DFT results

Crystal, Space group, System, Theory, Incompressibility [GPa], experimental value
B1 scandium monoarsenide, -, -, PET-OMat-S (machine-learned potential), 83, -
zinc telluride, -, -, PBEsol, 51, bulk modulus 51 GPa
Ge₂IrW, Fm3̄m, -, PBEsol, 232, -
ordered Mg₀.₅Zn₀.₅O, P4̄m2, -1.6% equibiaxial strain in (100), PBEsol, 141, -